Computed values

Q: What does GGA-PBEsol give for a (11-20)-oriented surface of intermetallic MnFePtNi (#160) (film thickness 6.7 Å) (remark: not the ground state)?
A: The avg. NN distance r_NN is 2.446 Å, the slab thickness between the outermost nuclei is 5.646 Å and the shortest interatomic distance is 2.336 Å.

Q: What does GGA-PBEsol give for a (010)-oriented surface of GeSi2N4 (#11) (film thickness 4.4 Å)?
A: The E_vac − E_VBM is 5.97 eV.

Task: estimate the GGA-PBEsol result for Si substituting for In in CuPt-ordered InAlP2 (R3m) (1 in 7).
Answer: theoretical maximum bandgap in the neighbourhood of the Fermi energy 1.312 eV and theoretical energy of the lowest unoccupied state relative to the highest occupied state 0.000 eV
When Al0.5In0.5P (alloy, F-43m) is measured, the smallest direct gap is 2.69 eV (film, 5 K).

Q: What does r²SCAN give for GeSi7 (R3)?
A: The D(E) averaged from about 0.4 eV below to about 0.4 eV above E_F is 0.076 states/eV per atom.

Q: What does GGA-PBE give for a (110)-oriented surface of intermetallic Ta2MoCo (#225) (film thickness 4.5 Å)?
A: The net magnetization is 0.00 Bohr magnetons per atom.

Task: estimate the PW91 result for a neutral Li interstitial in LiCa4GaAs4 (Cm) (30-atom cell, from the pure elements) (remark: doubtful: it includes the strain energy of another functional's geometry).
Answer: formation energy -0.47 eV

Task: estimate the PET-OMat-S (machine-learned potential) result for a Cd substitutional on In (site 1 of 2) in zinc indium selenide (ZnIn2Se4) (#82) (sublattice concentration 1/10).
Answer: substitution energy E_sub 0.71 eV

Task: estimate the GFN1-xTB (tight binding) result for Sn3Si2 (Cm).
Answer: average volume per atom 28.7 Å³/atom

Q: What does MACE-MPA-0 (machine-learned potential) give for intermetallic RhCo (#38)?
A: The compression modulus is 223 GPa.

Q: What does r²SCAN give for a (11-20)-oriented surface of magnesium cadmium sulfide (MgCdS2) (#156) (film thickness 4.1 Å)?
A: The E_vac − E_VBM is 6.71 eV.

Q: What does PBEsol+D3 give for In7Sb7S7P2Te12 (P1) (middle pair) (remark: doubtful: it includes the strain energy of another functional's geometry)?
A: The defect–defect interaction energy (negative if attractive) is 0.538 eV.

Task: estimate the LDA result for a (100)-oriented surface of Zn5S3SeTe (#44) (film thickness 5.9 Å).
Answer: E_vac − E_VBM 5.19 eV

Q: What does TPSS give for Ca2AsP5 (Cm) (remark: doubtful: it includes the strain energy of another functional's geometry)?
A: The mixing energy relative to CaAs3 and CaP3 in the C2/m structure is 21.42 meV/atom.

Q: What does GGA-PBEsol give for Cd substituting for Ag in Cu3AgI4 (P-43m) (1 in 4)?
A: The substitution energy E_sub is 0.96 eV.

Task: estimate the GGA-PBEsol result for ruthenium nickel silicide (RuNiSi2) (#123).
Answer: average volume per atom 11.7 Å³/atom

Task: estimate the LDA result for Al2Ga2InSbAs4 (#8).
Answer: CBM effective mass 0.05 m₀